Calculated properties

According to PET-OMAD-S (machine-learned potential), Nb5S2 (space group No. 139) (remark: doubtful: it includes the strain energy of another functional's geometry) has an E_form of -0.6 eV/atom.
At the PBEsol+DMFT level, PtMn3 (space group No. 115) ((100) biaxial strain, ε = +1.5%) shows a maximum long-time d-shell magnetic moment in the paramagnetic phase of 3.144 Bohr magnetons and a max. instantaneous d moment of 3.410 Bohr magnetons.
According to BEEF-vdW, Cs2ScAgH6 (space group Fm-3m) has an effective mass of electrons of 1.60 m_0.
At the r²SCAN level, Ni5Si (space group No. 65) (FM spin arrangement) shows an E_form of -0.3 eV/atom.
At the r²SCAN level, AgCO3 (space group No. 167) ((0001) biaxial strain, ε = +3%) shows a density of states within about 0.2 eV of the Fermi energy of 0.472 states/eV per atom, a total energy per atom referenced to zero strain of 7.399 meV/atom and an avg. in-plane stress (+ = tension) of 3.667 GPa.
At the r²SCAN level, LiGe2 (space group R-3m) (+3% uniaxial strain along [0001]) shows a V/N of 20 Å³ per atom.
According to GGA-PBEsol, Cd3Ni9CN2 (space group No. 164) has a V/N of 11 Å³ per atom.
At the GGA-PBEsol level, Pt7Fe2Mn5 (space group No. 123) (remark: not the ground state) shows an elastic modulus C44 of 99.34 GPa and a highest spin magnetic moment among all atomic sites of 3.859 Bohr magnetons.
When NiSi (Pnma) is measured, the Debye temperature is 497 K (single crystal, calorimetric, T^3 term of the low-temperature specific heat). At the GGA-PBEsol level, NiSi (space group No. 12) shows an elastic Debye temperature θ_D of 566.5 K.
At the LDA level, Au3V (space group No. 221) (ferromagnetic alignment) shows a magnetization M of 0.8 μ_B/atom.
At the PET-OMat-S (machine-learned potential) level, HgCdSSe (space group No. 156) shows an E_form of -0.4 eV/atom.
At the HSE06 level, Al2Ga3P4Sb (space group No. 160) ((11-20) biaxial strain, ε = -1.5%) shows a strong-absorption onset (α = 10 μm⁻¹) of 3.042 eV, a reflectance at 589 nm of 28.35 %, a refractive index n (λ = 589 nm) of 3.278, a k (589 nm) of 0.020, a refractive index n (λ = 193 nm) of 1.845 and a k (193 nm) of 3.002.
According to HSE06, Sn2CaSrO6 (space group No. 123) (lattice fixed to that of BaCaSn2O6) has a calculated electronic band gap of 3.0 eV.
Measurements on unstrained FeAl (Pm-3m) find a volume of 12.32 Å³/atom (diffraction). According to r²SCAN, FeAl (space group Pm-3m) (+2% uniaxial strain along [110]) has a V/N of 12 Å³ per atom.
According to PET-MAD-S 1.6 (machine-learned potential), CoNaRb2H6 (space group No. 164) ([0001], [1-100] shear strain component = +1.2%) has a total energy per atom referenced to zero strain of 0.021 meV/atom and a σ_shear of 0.044 GPa.
At the GGA-PBEsol level, Si3CSe8 (space group No. 5) shows a bulk modulus K of 17 GPa.
According to HSE06, Al4GaN2P3 (space group No. 119) (+0.5% strain applied along the [001] axis) has a calculated smallest direct gap of 0.573 eV, a total energy per atom referenced to zero strain of 0.123 meV/atom and a uniaxial normal stress (compression negative) of 0.458 GPa.
In experiments on C10H12O8 (P-1) at ambient pressure, the volume is 9.75 Å³/atom (110 K, diffraction). At the r2SCAN+D3(BJ) level, C10H12O8 (space group P-1) (at 6 GPa) shows a V/N of 8 Å³ per atom.
At the MACE-MPA-0 (machine-learned potential) level, AuTlThSe3 (space group No. 63) shows a V/N of 29 Å³ per atom.
In the lab, CIN (R3m) shows a highest zone-centre phonon of 2172 cm⁻¹ (78 K, Raman). At the rVV10 level, CIN (space group No. 59) (remark: without LO-TO splitting) shows a highest optical phonon frequency at Γ of 2142 1/cm.
According to LDA+SOC, Ga3AlAu4Zr4 (space group No. 215) (+1% strain applied along the [001] axis) has a V/N of 20 Å³ per atom.
At the HSE06 level, Sr2AgHgBi2 (space group P3m1) (-0.75% biaxial strain in the (0001) plane) shows a calculated electronic band gap of 0.0 eV.
At the GGA-PBEsol level, NaAc2FeO6 (space group Fm-3m) (remark: not the ground state) shows an effective mass of electrons of 1.08 m_0.
According to SCAN+rVV10, Sc2Ca3O7 (space group No. 139) has a V/N of 14 Å³ per atom.
At the GGA-PBEsol level, Zr6CSb (space group No. 148) shows an elastic modulus C33 of 196.4 GPa, an elastic modulus C44 of 46.70 GPa, a Poisson's ratio (Voigt–Reuss–Hill average) of 0.300, a polycrystalline P-wave velocity of 5.065 km/s, a v_t (polycrystal) of 2.705 km/s and an elastic Debye temperature θ_D of 330.0 K.
According to r2SCAN+SOC, Cd4MgS4Te (space group No. 160) (+2.4% strain applied along the [0001] axis) has a total energy per atom referenced to zero strain of 3.085 meV/atom and a uniaxial normal stress (compression negative) of 1.575 GPa.
According to rVV10, FeGe2C6P6 (space group P-3) (on the lattice of FePb2C6P6) has a bulk modulus K of 8 GPa.
At the GGA-PBEsol level, Mg2SrP2O8 (space group No. 148) shows a V/N of 11 Å³ per atom.
According to WC, Co6TiSi4 (space group P-6m2) (at 8 GPa) has a density of states within about 0.4 eV of the Fermi energy of 0.708 states/eV per atom.
At the r²SCAN level, GaNbTiC (space group No. 187) shows an E_form of -0.8 eV/atom.
At the LDA level, C2As4O4Se3 (space group No. 15) (remark: doubtful: it includes the strain energy of another functional's geometry) shows an E_form of -0.2 eV/atom.
At the PET-OMat-S (machine-learned potential) level, Co3Ir3WTa (space group No. 38) shows a G_H of 148.5 GPa, an isotropic Young's modulus in the Voigt–Reuss–Hill (VRH) scheme of 379.1 GPa, a Poisson's ratio (Voigt–Reuss–Hill average) of 0.277, a polycrystalline P-wave velocity of 5.302 km/s, a v_t (polycrystal) of 2.946 km/s and an elastic Debye temperature θ_D of 409.5 K.